Computed values

Within rev-vdW-DF2, smithsonite (ZnCO<sub>3</sub>) is found to have an elastic stiffness c33 of 150 GPa, an elastic stiffness c44 of 41.8 GPa and an elastic stiffness c66 of 68.8 GPa.
B2 TiFe was studied in vdW-DF3-opt2, where its elastic stiffness c33 equals 405 GPa, its elastic stiffness c44 equals 75.8 GPa and its elastic stiffness c66 equals 75.8 GPa. In the lab, TiFe (Pm-3m) shows a C44 of 74.9 GPa (B2 (CsCl type), ultrasonic resonance and velocity).
Rh (space group Fm-3m) was studied in r²SCANh, where its elastic stiffness c33 equals 473 GPa, its elastic stiffness c44 equals 208 GPa and its elastic stiffness c66 equals 208 GPa. As measured, it has a C44 of 184 GPa (fcc, 300 K).
ZnGa<sub>2</sub>O<sub>4</sub> spinel was studied in PBE+D3, where its elastic stiffness c33 equals 243 GPa, its elastic stiffness c44 equals 108 GPa and its elastic stiffness c66 equals 108 GPa.
Within r²SCAN+D4, wurtzite ZnO (space group P63mc) is found to have an elastic stiffness c33 of 222 GPa, an elastic stiffness c44 of 37.4 GPa and an elastic stiffness c66 of 39.7 GPa. Experiment gives ZnO (P63mc) a C33 of 210.9 GPa (single crystal), a C44 of 42.47 GPa (hexagonal, single crystal, 298 K) and a C66 of 44.3 GPa (hexagonal, class 6mm).
C1 Ge1 V2 (space group P6<sub>3</sub>/mmc, hexagonal) was studied in rev-vdW-DF2, where its elastic stiffness c33 equals 286 GPa, its elastic stiffness c44 equals 152 GPa and its elastic stiffness c66 equals 84.3 GPa.
Within rev-vdW-DF2, hcp Cd (space group P6<sub>3</sub>/mmc, hexagonal) is found to have an elastic stiffness c33 of 47.7 GPa, an elastic stiffness c44 of 12.9 GPa and an elastic stiffness c66 of 21.1 GPa. Measurements on Cd (P63/mmc) find a C33 of 51.3 GPa (hcp, single crystal), a C44 of 20.3 GPa (single crystal, 298 K, adiabatic) and a C66 of 36.5 GPa (hexagonal, single crystal).
rhombohedral Bi (space group R-3m, rhombohedral) was studied in vdW-DF2, where its elastic stiffness c33 equals 19.4 GPa, its elastic stiffness c44 equals 6.5 GPa and its elastic stiffness c66 equals 17.9 GPa. As measured, it has a C33 of 38.1 GPa (301 K), a C44 of 13.5 GPa (4.2 K, ultrasonic pulse echo) and a C66 of 19.4 GPa (at 290 K, by ultrasonic pulse echo overlap, on a single crystal).
Within GGA-PBEsol, B1 Fe1 O4 Pb1 (space group Pnma, orthorhombic) is found to have an elastic stiffness c33 of 138 GPa, an elastic stiffness c44 of 65.8 GPa and an elastic stiffness c66 of 31.3 GPa.
Ho1 O4 P1 (space group I4<sub>1</sub>/amd, tetragonal) was studied in revPBE, where its elastic stiffness c33 equals 343 GPa, its elastic stiffness c44 equals 68.0 GPa and its elastic stiffness c66 equals 19.7 GPa.
Within BEEF-vdW, FeAl<sub>2</sub>O<sub>4</sub> spinel is found to have an elastic stiffness c33 of 248 GPa, an elastic stiffness c44 of 110 GPa and an elastic stiffness c66 of 110 GPa. Measurements on it find a C44 of 133.5 GPa (single crystal, MHz ultrasonics).
perovskite KTaO<sub>3</sub> was studied in HSE06+D3, where its elastic stiffness c33 equals 497 GPa, its elastic stiffness c44 equals 111 GPa and its elastic stiffness c66 equals 111 GPa. As measured, KTaO3 (Pm-3m) has a C44 of 99 GPa (cubic perovskite, single crystal, Brillouin scattering).